Simulation summary

At the r²SCAN+rVV10 level, SrTiO3 (perovskite, 8 f.u. cell, 3 Ba in place of Sr) (one quasirandom supercell, relaxed to zero stress, Cm, pseudocubic axes chosen so that a ≤ b ≤ c) (remark: not checked against measurements) shows a lattice constant a of 3.936 Å, a lattice constant b of 3.937 Å, a lattice constant c of 3.937 Å, a volume per formula unit of 61.02 Å³, a mean bond angle at the anions that join octahedra of 174.6 degrees and a largest deviation of a cell angle from 90° of 0.1 degrees.
According to PBEsol, rutile-phase TiO2 containing 2 Ga in place of Ti and 1 vacant O site per 8 formula units (most stable arrangement found, (001)-oriented film, +2% in-plane biaxial strain, P1 symmetry, axes of the ideal rutile cell, a ≤ b) (remark: not checked against measurements) has a lattice constant a of 4.685 Å, a lattice constant b of 4.688 Å, a lattice constant c of 2.932 Å, a volume per formula unit of 32.18 Å³ and a largest deviation of a cell angle from 90° of 1.9 degrees.
According to LDA, polar orthorhombic HfO2 (Pca2₁) with N on 3.12% of anion sites, charge-compensated by vacancies on 1.56% of O sites (no applied stress or strain, modeled with a Hf32O61N2 cell) (remark: not checked against measurements) has a lattice constant a of 5.178 Å, a lattice constant b of 4.980 Å and a lattice constant c of 5.016 Å.
At the LDA level, ZrO2 (Pca2₁) doped with Ge at 6.25% of the cation sublattice ((001) film, in-plane biaxial strain +1%, a single quasi-random Zr30Ge2O64 configuration) (remark: not checked against measurements) shows a lattice constant a of 5.280 Å, a lattice constant b of 5.048 Å and a lattice constant c of 4.987 Å.
At the r²SCAN+rVV10 level, polar Pca2₁ ZrO2 with cation-site fractions of 12.5% Gd and 12.5% Nb (cell and ions relaxed to zero stress, single Zr24Gd4Nb4O64 SQS cell) (remark: not checked against measurements) shows a lattice constant a of 5.294 Å, a lattice constant b of 5.088 Å and a lattice constant c of 5.113 Å.
According to r2SCAN, polar Pca2₁ HfO2 with cation-site fractions of 6.25% La and 6.25% Ta ((001) film, in-plane biaxial strain 0%, a single quasi-random Hf28La2Ta2O64 configuration) (remark: not checked against measurements) has a lattice constant a of 5.274 Å, a lattice constant b of 5.070 Å and a lattice constant c of 5.096 Å.
According to r²SCAN+rVV10, polar orthorhombic (Pca21) ZrO2 ((111) film at -1% biaxial strain) (remark: not checked against measurements) has a lattice constant a of 5.247 Å, a lattice constant b of 5.043 Å and a lattice constant c of 5.066 Å.
At the LDA level, Al-doped rutile TiO2 with 1 Al replacing Ti and 1 interstitial H per 8 formula units ((110) film with in-plane lattice fixed to RuO2, most favorable arrangement found, P1 symmetry, a ≤ b in the ideal rutile frame) (remark: not checked against measurements) shows a lattice constant a of 4.396 Å, a lattice constant b of 4.505 Å, a lattice constant c of 3.077 Å, a volume per formula unit of 30.46 Å³ and a largest deviation of a cell angle from 90° of 1.2 degrees.
At the HSE06 level, Lu-substituted wurtzite AlN (4.17% cation-site substitution) (cell and ions relaxed to zero stress, single Al46Lu2N48 SQS cell) (remark: not checked against measurements) shows a lattice constant a of 3.131 Å and a lattice constant c of 4.992 Å.
According to r2SCAN, polar orthorhombic (Pca21) ZrO2 with N on 6.25% of the anion sites and compensating vacancies on 3.12% of the O sites (stress-free, Zr32O58N4 cell) (remark: not checked against measurements; the polar phase is strongly distorted; a more distorted form of the stress-free polar phase is lower) has a lattice constant a of 5.237 Å, a lattice constant b of 5.095 Å and a lattice constant c of 5.122 Å.
According to PBEsol, wurtzite AlN alloyed with Mg and Si at 16.7% and 16.7% of the cation sites, respectively ((0001) film, in-plane biaxial strain 0%, a single quasi-random Al32Mg8Si8N48 configuration) (remark: not checked against measurements) has a lattice constant a of 3.126 Å and a lattice constant c of 4.994 Å.
At the RPBE level, CrB-type NiB (setting with a shortest and b longest) shows a lattice constant a of 2.974 Å, a lattice constant b of 7.411 Å and a lattice constant c of 3.000 Å. Measurements on it find a = 2.93 Å (oC8, on the paper's own axes).
At the r2SCAN level, Zr3Al4C6 (R-3m) shows a lattice constant a (hexagonal axes) of 3.340 Å and a lattice constant c (hexagonal axes) of 49.191 Å.
According to RPBE, Os2Al3 (I4/mmm) has a lattice constant a of 3.1445 Å and a lattice constant c of 14.334 Å. Experiment gives Os2Al3 (I4/mmm) a = 3.106, c = 14.184 Å.
At the r2SCAN level, polar o-Hf0.5Zr0.5O2 with 3.12% of the cations replaced by Ba and 1.56% of the O sites left vacant as compensation ((111) film, in-plane biaxial strain +2%, a single quasi-random Zr16Hf15BaO63 configuration) (remark: not checked against measurements) shows a lattice constant a of 5.336 Å, a lattice constant b of 5.099 Å and a lattice constant c of 5.137 Å.
At the LDA level, polar o-HfO2 with 3.12% of the cations replaced by Mg and 1.56% of the O sites left vacant as compensation ((001) film, in-plane biaxial strain +3%, a single quasi-random Hf31MgO63 configuration) (remark: not checked against measurements) shows a lattice constant a of 5.329 Å, a lattice constant b of 5.124 Å and a lattice constant c of 4.919 Å.
At the r²SCAN+rVV10 level, perovskite BaTiO3 with 1 Y and 1 Nb both substituting for Ti per 8 formula units (stress-free monoclinic Cm phase, most stable ordering found, pseudocubic frame with a ≤ b ≤ c) (remark: not checked against measurements) shows a lattice constant a of 4.051 Å, a lattice constant b of 4.051 Å, a lattice constant c of 4.125 Å, a volume per formula unit of 67.68 Å³, a mean bond angle at the anions that join octahedra of 171.3 degrees and a largest deviation of a cell angle from 90° of 0.2 degrees.
At the PBEsol level, planar-constrained hexagonal h-AlN with 4.17% of the cations replaced by Ca and 4.17% by Ti (cell and ions relaxed to zero stress, single Al44Ca2Ti2N48 SQS cell) (remark: not checked against measurements) shows a lattice constant a of 3.337 Å and a lattice constant c of 4.179 Å.
At the r²SCAN+rVV10 level, polar orthorhombic (Pca21) HfO2 with Ca on 3.12% of the cation sites and compensating vacancies on 1.56% of the O sites ((111) film at -3% biaxial strain, one quasi-random Hf31CaO63 cell) (remark: not checked against measurements) shows a lattice constant a of 5.168 Å, a lattice constant b of 4.972 Å and a lattice constant c of 5.017 Å.
At the PBEsol level, CaHfO3 (perovskite) ((110)-oriented film under +2% biaxial strain, Pnma phase, pseudocubic axes with a ≤ b) (remark: not checked against measurements) shows a lattice constant a of 3.968 Å, a lattice constant b of 3.968 Å, a lattice constant c of 4.054 Å, a volume per formula unit of 63.75 Å³, a mean bond angle at the anions that join octahedra of 146.2 degrees and a largest deviation of a cell angle from 90° of 2.5 degrees.
According to LDA, Ca/Hf co-doped rocksalt AlN with 12.5% Ca and 12.5% Hf on the cation sites (cell and ions relaxed to zero stress, single Al36Ca6Hf6N48 SQS cell) (remark: not checked against measurements) has a lattice constant a of 4.204 Å.
According to r2SCAN, HfRh3B (Pm-3m) has a lattice constant a of 4.096 Å.
According to r2SCAN, Lu5NiPb3 (P63/mcm) has a lattice constant a of 8.916 Å and a lattice constant c of 6.537 Å.
At the r²SCAN+rVV10 level, polar orthorhombic (Pca21) HfO2 with Sr on 6.25% of the cation sites and compensating vacancies on 3.12% of the O sites ((111) film at -2% biaxial strain, one quasi-random Hf30Sr2O62 cell) (remark: not checked against measurements) shows a lattice constant a of 5.220 Å, a lattice constant b of 4.992 Å and a lattice constant c of 5.071 Å.